Calculated properties

beta′-MoO3, at 4.5 GPa by r2SCAN → d_max from Mo to its first coordination shell 2.178 Å, volume change -9.593 %
C6H10N4O in P-1 by HSE06+D3 → theoretical Eg (direct) 5.172 eV
orthorhombic AlMn3B4 in #47 by MS1 → magnetic moment per atom 0.27 μB per atom
tetragonal SnGeAs2 in #122 by HSE06 → theoretical band gap 0.00 eV
half-Heusler CuMgSb in #216, -1.5% biaxial strain in the (001) plane by LDA (remark: without LO-TO splitting) → highest phonon wavenumber at q = 0 (without LO–TO splitting) 232 cm-1
hexagonal LiO in #194 by PBEsol+D3(BJ) → electron band mass 0.93 mₑ
Sc3InGa2Al4N10 in C2 by PET-MAD-S 1.6 (machine-learned potential) → formation energy from the elements -1.31 eV atom⁻¹
orthorhombic Ga2Au2Sr in #70 by LDA (remark: doubtful: it includes the strain energy of another functional's geometry) → formation energy from the elements -0.53 eV atom⁻¹
orthorhombic CdGeMg2O4 in #25 by rev-vdW-DF2 → V/N 14.1 Å³/atom
orthorhombic Al2CoSeO8 in #65 by SevenNet-l3i5 (machine-learned potential) → polycrystalline shear modulus in the Voigt-Reuss-Hill approximation 69.86 GPa, Hill-averaged Young's modulus 181.5 GPa, ν (Hill average) 0.299, polycrystalline longitudinal sound velocity 7.225 km/s, polycrystalline transverse sound velocity 3.868 km/s, θD^el 607.7 K
tetragonal CdBaNaAs in #129, on the lattice of NaBaCdSb by PET-OMat-S (machine-learned potential) → elastic stiffness c11 0.73 GPa, elastic stiffness c12 36.38 GPa, elastic stiffness c13 6.53 GPa, elastic stiffness c33 14.97 GPa, elastic stiffness c44 2.63 GPa
monoclinic TiZrMo2Si4 in #6 by PET-OMAD-S (machine-learned potential) → lowest ω_opt(Γ) (< 0 if imaginary) 141.1 cm-1
tetragonal SnGaYSi in #123, +1% biaxial strain in the (110) plane by SG4 (remark: doubtful) → D(E) averaged from about 0.2 eV below to about 0.2 eV above EF 0.405 states/eV per atom
CdHg2ZnTe4 in R3m by PBE0 → theoretical Eg (direct) 1.290 eV
rhombohedral Ga2Y2Se in #166 by r2SCAN → formation energy from the elements -1.35 eV atom⁻¹
SrPS4 in P-1 by WC → theoretical band gap 1.75 eV
NaCuMnSe2 in Cm, -0.8% biaxial strain in the (001) plane by r2SCAN → largest atomic spin magnetic moment 4.239 μB, strain-induced change in total energy 0.894 meV/atom, average in-plane stress (σxx + σyy)/2 (tensile > 0) -0.824 GPa
tetragonal In8P7Sb in #115 by LDA → formation energy from the elements -0.19 eV atom⁻¹
Zr4MoGa3 in I4/mcm, at 4 GPa by r2SCAN → lattice parameter a 10.57 Å, lattice parameter c 5.213 Å, mass per unit volume 7.638 g/cm^3, mean nearest-neighbour distance 2.727 Å, shortest Ga–X distance (X in the first shell) 2.607 Å, d_max from Ga to its first coordination shell 3.014 Å
CrAl4 in I4/m, spins alternating (110) planes by HSE06 → theoretical band gap 0.00 eV
orthorhombic Ir3Pd3PtFe in #25, spins parallel by TM → magnetic moment per atom 0.44 μB per atom
2H-WSe2, +3.38% shear strain between [11-20] and [1-100] by r2SCAN → hole eff. mass (directional harmonic avg.) 0.841 mₑ; vs lab value: WSe2 (1H monolayer, P63/mmc): hole mass 0.4 m_e (monolayer, doped, scanning SET compressibility)
rhombohedral KSbSeTe in #160 by MN12-SX → theoretical band gap 1.44 eV
Ni4BSi in P4/mmm by WC → D(E) averaged from about 0.2 eV below to about 0.2 eV above EF 0.326 states/eV per atom
monoclinic C14H8S2 in #14 by B3PW91 → theoretical Eg (direct) 3.941 eV; vs lab value: optical gap 3.25 eV (powder, absorption edge in diffuse reflectance)
cubic perovskite NbSrO3 in #221, at 5 GPa by MS0 → V/N 12.9 Å³/atom; vs lab value: NbSrO3 (Pnma) at ambient pressure: volume 13.07 Å³/atom (diffraction)
orthorhombic Hg2Mg3Se2Te3 in #44 by MACE-MPA-0 (machine-learned potential) (remark: without LO-TO splitting) → highest phonon wavenumber at q = 0 (without LO–TO splitting) 258 cm-1
orthorhombic ZrHf2N in #65 by MS1 → formation energy from the elements -0.98 eV atom⁻¹
Au8Zn2Al in C2/m, -3% biaxial strain in the (100) plane by r2SCAN → lattice parameter a 15.12 Å, lattice constant b 4.005 Å, lattice parameter c 6.233 Å, mass per unit volume 15.72 g/cm^3, mean nearest-neighbour distance 2.654 Å, shortest Al–X distance (X in the first shell) 2.623 Å
tetragonal Ti6MoNb in #123 by PBEsol → V/N 16.4 Å³/atom
tetragonal VHfO4 in #119, on the lattice of HfSnO4 by r2SCAN → theoretical band gap 0.00 eV
tetragonal CaSrF4 in #123, -3% biaxial strain in the (001) plane by HSE06 → lattice parameter a 3.862 Å, lattice parameter c 17.32 Å, mass per unit volume 3.927 g/cm^3, mean nearest-neighbour distance 2.402 Å, shortest Sr–X distance (X in the first shell) 2.456 Å, d_max from Sr to its first coordination shell 2.458 Å